{"formula": "YNi2Al3", "sg": "No. 191", "xc": "r²SCAN", "electron-phonon resistivity at 300 K [μΩ cm]": 15.0}
{"formula": "YPtIn", "sg": "P-62m", "xc": "r²SCAN", "electron-phonon resistivity at 300 K [μΩ cm]": 44.0}
{"formula": "Heusler ScNi2Sn", "xc": "r²SCAN", "electron-phonon resistivity at 300 K [μΩ cm]": 42.0}
{"formula": "CrB-type ThRh", "xc": "r²SCAN", "electron-phonon resistivity at 300 K [μΩ cm]": 14.0}
{"formula": "Y2RuPd", "sg": "No. 123", "xc": "r²SCAN", "electron-phonon resistivity at 300 K [μΩ cm]": 11.0}
{"formula": "ordered W0.75Mo0.25", "sg": "No. 123", "xc": "PBEsol + SOC", "electron-phonon resistivity at 300 K [μΩ cm]": 6.0}
{"formula": "Co3Ga", "sg": "No. 225", "xc": "GGA-PBEsol", "electron-phonon resistivity at 300 K [μΩ cm]": 8.4}
{"formula": "Ta4NbW", "sg": "No. 123", "xc": "r²SCAN", "electron-phonon resistivity at 300 K [μΩ cm]": 16.0}
{"formula": "BaZnSn", "sg": "No. 194", "xc": "PBEsol + SOC", "electron-phonon resistivity at 300 K [μΩ cm]": 72.0}
{"formula": "L21 TmCu2In", "xc": "r²SCAN", "electron-phonon resistivity at 300 K [μΩ cm]": 15.0}
{"formula": "Co20Al3B6", "sg": "Fm-3m", "xc": "GGA-PBEsol", "electron-phonon resistivity at 300 K [μΩ cm]": 69.0}
{"formula": "dimanganese arsenide", "sg": "No. 129", "xc": "GGA-PBEsol", "electron-phonon resistivity at 300 K [μΩ cm]": 170.0}
{"formula": "Hf2PSe2", "sg": "R-3m", "xc": "PBEsol + SOC", "electron-phonon resistivity at 300 K [μΩ cm]": 39.0}
{"formula": "HfNi4As2", "sg": "No. 136", "xc": "r²SCAN", "electron-phonon resistivity at 300 K [μΩ cm]": 48.0}
{"formula": "TaW", "sg": "No. 8", "xc": "r²SCAN", "electron-phonon resistivity at 300 K [μΩ cm]": 8.9}
{"formula": "C15b Laves phase MgCu4Sn", "xc": "PBEsol + SOC", "electron-phonon resistivity at 300 K [μΩ cm]": 9.3}
{"formula": "NiPdSi", "sg": "P-62m", "xc": "r²SCAN", "electron-phonon resistivity at 300 K [μΩ cm]": 18.0}
{"formula": "kotulskite (PdTe)", "sg": "P63/mmc", "xc": "r²SCAN", "electron-phonon resistivity at 300 K [μΩ cm]": 28.0, "measured": "resistivity = 61.7 μΩ cm (NiAs-type hexagonal, single crystal, 300 K, four-probe resistivity)"}
{"formula": "MnFe2", "sg": "C2/m", "xc": "GGA-PBEsol", "electron-phonon resistivity at 300 K [μΩ cm]": 85.0}
{"formula": "ordered Zr0.25Ti0.75Sb0.5P0.5", "sg": "No. 156", "xc": "r²SCAN", "electron-phonon resistivity at 300 K [μΩ cm]": 37.0}
{"formula": "YNi2Cu3", "sg": "No. 191", "xc": "r²SCAN", "electron-phonon resistivity at 300 K [μΩ cm]": 9.5}
{"formula": "TiRhPdCu", "sg": "No. 47", "xc": "r²SCAN", "electron-phonon resistivity at 300 K [μΩ cm]": 14.0}
{"formula": "LiLaSn2", "sg": "No. 63", "xc": "PBEsol + SOC", "electron-phonon resistivity at 300 K [μΩ cm]": 50.0}
{"formula": "Sc3P2Te", "sg": "P63/mmc", "xc": "PBEsol + SOC", "electron-phonon resistivity at 300 K [μΩ cm]": 17.0}
{"formula": "Nb7P4", "sg": "No. 12", "xc": "GGA-PBEsol", "electron-phonon resistivity at 300 K [μΩ cm]": 93.0}
{"formula": "PdBi", "sg": "P63/mmc", "xc": "r²SCAN", "electron-phonon resistivity at 300 K [μΩ cm]": 11.0}
{"formula": "BaSr2Al2Sn2", "sg": "Immm", "xc": "r²SCAN", "electron-phonon resistivity at 300 K [μΩ cm]": 82.0}
{"formula": "EuRhSi3", "sg": "No. 107", "xc": "GGA-PBEsol", "electron-phonon resistivity at 300 K [μΩ cm]": 25.0}
{"formula": "Nb4Co4Si7", "sg": "No. 139", "xc": "r²SCAN", "electron-phonon resistivity at 300 K [μΩ cm]": 65.0}
{"formula": "CaAg4Zn2", "sg": "No. 139", "xc": "r²SCAN", "electron-phonon resistivity at 300 K [μΩ cm]": 12.0}
{"formula": "CaGaSn", "sg": "No. 194", "xc": "r²SCAN", "electron-phonon resistivity at 300 K [μΩ cm]": 45.0}
{"formula": "CsCl-type CaHg", "sg": "Pm-3m", "xc": "r²SCAN", "electron-phonon resistivity at 300 K [μΩ cm]": 11.0}